Computed values

## SrCuO2 (space group Cmcm), Ru substituting for Cu, 1 in 8
HSEsol results
largest spin moment on one atom: 1.861 μB

## MgSnFeF$_6$ (space group C2)
DFT-r2SCAN results
largest spin moment on one atom: 3.517 μB

## grattarolaite (Fe$_3$PO$_7$)
DFT-PBEsol results
remark: not the ground state
largest spin moment on one atom: 4.045 μB
measured: ordered moment 4.3 μB (rhombohedral, non-centrosymmetric, powder, for Fe)

## Ni2PtF8, (001) film, about 8 Å thick (on the ordered crystal's own axes)
DFT-HSE06 results
remark: not the ground state
largest spin moment on one atom: 1.773 μB

## CaFeTeO$_6$ (space group P312)
PBEsol+SOC results
largest spin moment on one atom: 1.734 μB
largest orbital moment on one atom, in size: 0.092 μB

## Co2Te2ClBr (space group Pmm2)
DFT-HSE06 results
largest spin moment on one atom: 0.666 μB

## TiVO$_4$, (010)-cut slab, t$_{film}$ ≈ 8 Å, surface ∥ parent {100}_tet, S replacing the outermost O
DFT-r2SCAN results
largest spin moment on one atom: 0.824 μB

## MnSbS2Cl (space group Pnma), (010) surface, 7.5 Å film
r2SCAN+rVV10 results
remark: not the ground state
largest spin moment on one atom: 4.437 μB

## Ba2NiB2O6 (space group C2/m)
DFT-PBEsol results
largest spin moment on one atom: 1.606 μB

## Zr$_2$Ti$_2$CrN$_5$ (space group I4mm)
HSE12s results
remark: not the ground state
largest spin moment on one atom: 2.932 μB

## BGe$_{11}$N$_{16}$ (space group P1)
DFT-r2SCAN results
largest spin moment on one atom: 0.280 μB

## RuCo$_2$Ni$_3$Al$_6$ (space group Pmm2)
DFT-HSE06 results
remark: doubtful
largest spin moment on one atom: 1.286 μB

## Sr2RuCuO6 (space group I4/m), (100) surface, 5.2 Å film
DFT-PBEsol results
largest spin moment on one atom: 0.403 μB

## HoCd2 (space group P6/mmm), (11-20) surface, 4.9 Å film
DFT-PBEsol results
largest spin moment on one atom: 3.450 μB

## (0001)-oriented CmCl$_3$ surface (space group P6$_3$/m), slab thickness = 6.2 Å
HISS results
largest spin moment on one atom: 6.838 μB

## Cs$_2$PdH$_2$ (space group Pnnm), neutral H vacancy ($\mathrm{V_{H}}$), 30-atom supercell
DFT-r2SCAN results
remark: doubtful: the result may have an error that comes from the set-up or the analysis
largest spin moment on one atom: 0.041 μB

## (100)-oriented Cu$_2$MnSiS$_4$ surface (space group I-42m), slab thickness = 13.2 Å
DFT-PBEsol results
largest spin moment on one atom: 3.978 μB

## BaIrPdO6 (space group P312)
r2SCAN+rVV10 results
largest spin moment on one atom: 1.213 μB

## AlMnY3S7 (space group #173)
DFT-r2SCAN results
remark: not the ground state
largest spin moment on one atom: 4.355 μB

## molybdenum dioxide (MoO$_2$) (space group Fm-3m)
vdW-DF2 results
largest spin moment on one atom: 1.687 μB

## K2VBr6 (space group C2/m)
HISS results
largest spin moment on one atom: 1.084 μB

## Hf$_3$S$_3$Se$_2$Te, neutral S vacancy ($\mathrm{V_{S}}$) in a sheet, 36-atom supercell
AM05 results
largest spin moment on one atom: 0.000 μB

## (001)-oriented scheelite-type neodymium arsenate surface, slab thickness = 5.7 Å
N12-SX results
largest spin moment on one atom: 2.850 μB

## (110)-oriented MgMnBi$_2$S$_4$Br$_2$ surface (space group C2/m), slab thickness = 11.1 Å
DFT-PBEsol results
remark: not the ground state
largest spin moment on one atom: 4.240 μB